Simulation summary

fluorite CeO₂, +1.5% (001) biaxial strain, out-of-plane dimension fixed
functional: WC
computed band-gap energy: 1.81 eV
experiment: unstrained CeO2 (Fm-3m): band gap = 3.19 eV

orthorhombic In₂AlSb₃ in Imm2, no. 44
functional: HSE06@PBE
computed band-gap energy: 0.85 eV

tetragonal HfZrBSi in P4/mmm, no. 123
functional: AM05
computed band-gap energy: 0.00 eV

tetragonal KLiTe in P4/nmm, no. 129, pressure: 2 GPa
functional: r2SCANh
computed band-gap energy: 4.08 eV

rock-salt SrS in Fm-3m, at 3 GPa
functional: GW (G0W0 from PBE)
computed band-gap energy: 3.92 eV
experiment: SrS (face-centred cubic, Fm-3m) at ambient pressure: band gap = 4.3 eV

tetragonal BaSrTe₂ in P4/mmm, no. 123
functional: HSE06@PBE
computed band-gap energy: 2.22 eV

Bi2O2Se in I4/mmm, +2.25% biaxial strain in the (001) plane, other dimensions held
functional: PW91
computed band-gap energy: 0.25 eV

trigonal GaAl₂PN₂ in P3m1, no. 156
functional: PBE
computed band-gap energy: 0.00 eV

rhombohedral Sr₂NCl in R3̄m, no. 166
functional: HSE06@PBE
computed band-gap energy: 3.02 eV

rocksalt NaCl
functional: GW (G0W0 from PBE)
computed band-gap energy: 8.07 eV
experiment: band gap = 8.5 eV (NaCl type)

1T-SnS₂, +1.5% biaxial strain parallel to (0001)
functional: HSE06@PBE
remark: doubtful: the cell may not be fully relaxed
computed band-gap energy: 1.88 eV
experiment: unstrained SnS2 (2H polytype, hexagonal layered, P-3m1): band gap = 2.25 eV (single crystal, 300 K, FTIR optical absorption)

Ag2HgI4 in P-42m
functional: r2SCANh
computed band-gap energy: 2.02 eV
experiment: Ag2HgI4 (I-4): band gap = 2.45 eV (nanostructure, diffuse reflectance)

tetragonal TiSi₂C₃ in I4̄m2, no. 119, +1% biaxial strain parallel to (001)
functional: HSE06
computed band-gap energy: 1.68 eV

tetragonal K₄SeS in P4/mmm, no. 123
functional: PBEsol+D3(BJ)
computed band-gap energy: 2.31 eV

rock-salt MgSe in Fm-3m
functional: HSE06@PBE
computed band-gap energy: 2.71 eV
experiment: MgSe (zincblende, F-43m): band gap = 4.0 eV

cubic KTaO₃ in Pm3̄m, no. 221, pressure: 5 GPa
functional: PBE
computed band-gap energy: 2.20 eV
experiment: KTaO3 (perovskite, Pm-3m) at ambient pressure: band gap = 3.6 eV

AgTlSe2 in I-42d
functional: PBEsol
computed band-gap energy: 0.00 eV
experiment: AgTlSe2 (phase not stated): band gap = 0.72 eV

cubic CuCl in F4̄3m, no. 216, cell parameters taken from CuBr
functional: GFN1-xTB (tight binding)
computed band-gap energy: 1.68 eV
experiment: unstrained CuCl (F-43m): band gap = 3.3 eV

LiBaF3 in Pm-3m, at 4 GPa
functional: LDA
computed band-gap energy: 6.65 eV
experiment: LiBaF3 (Pm-3m) at ambient pressure: optical gap = 10.08 eV (single crystal, VUV absorption edge)

cubic Ru₃Pd in Pm3̄m, no. 221
functional: PW91
computed band-gap energy: 0.00 eV

zincblende GaAs
functional: PBE+D3
computed band-gap energy: 0.53 eV
experiment: band gap = 1.43 eV (zincblende)

tetragonal NaAlSi in P4/nmm, no. 129, +2% (001) biaxial strain, out-of-plane dimension fixed
functional: PBE+D3(BJ)
computed band-gap energy: 0.00 eV
experiment: unstrained NaAlSi (P4/nmm): band gap = 0 eV (a metal, no gap)

tetragonal InAl₂BN₄ in P4̄2m, no. 111, +2% strain along [001], no Poisson relaxation
functional: PBE0@PBE
computed band-gap energy: 3.88 eV

graphite (C) in P6₃/mmc, no. 194, +2.4% (0001) biaxial strain, out-of-plane dimension fixed
functional: PBE+D2
computed band-gap energy: 0.00 eV
experiment: unstrained C (graphite, P63/mmc): band gap = 0.0 eV (0 K)